DFT results

According to SevenNet-l3i5 (machine-learned potential), beta-lithium aluminide (-0.75% equibiaxial strain in (001)) has a volume per atom of 16 Å³/atom. According to RPBE, Al2Ga6NP7 (#6) has an electron effective mass of 0.17 m_0. According to r2SCAN+D3(BJ)-ATM, In5BN6 (#157) has a volume per atom of 13 Å³/atom. At the PBEsol level, Ni2RuFe2 (#107) (at the lattice parameters of Fe2CoNi2) (remark: doubtful) shows a magnetization M of 1.0 μB/atom. At the RPBE level, AgGaSSe (C2) (C2 order) shows a hole effective mass mh* harmonically averaged over directions of 0.324 m_0 and an energy per atom referenced to the I212121 atomic arrangement of 3.707 meV per atom. At the MACE-MPA-0 (machine-learned potential) level, RuNi3GeSi3 (R3) shows a VRH shear modulus G of 66.65 GPa, a Hill Young's modulus EH of 178.0 GPa, a c11 of 265.8 GPa, a c12 of 126.7 GPa, a c13 of 143.7 GPa and a c33 of 265.5 GPa. According to MACE-MPA-0 (machine-learned potential), Ga2AlP3 (#156) has a c44 of 36.86 GPa, a Poisson's ratio (Hill) of 0.289, a HV (empirical estimate) of 6.311 GPa, a longitudinal wave velocity of the polycrystalline aggregate of 6.391 km s⁻¹, an aggregate shear-wave velocity VS of 3.484 km s⁻¹ and a Debye temperature from elastic constants of 420.4 K. According to PBE, tetragonal molybdenum dioxide (5 GPa) has a lattice parameter a of 4.626 Å, a lattice parameter c of 3.181 Å, a volumetric mass density of 6.241 g/cm³, an average nearest-neighbor distance of 1.994 Å and a ⟨d⟩ from the Mo site to its 6 NNs of 2.025 Å. Experimentally, MoO2 (P42/mnm) at ambient pressure has a = 4.847, c = 2.814 Å (diffraction). Experimentally, MoO2 (monoclinic (distorted rutile), P21/c) at ambient pressure has a density of 6.5 g/cm³.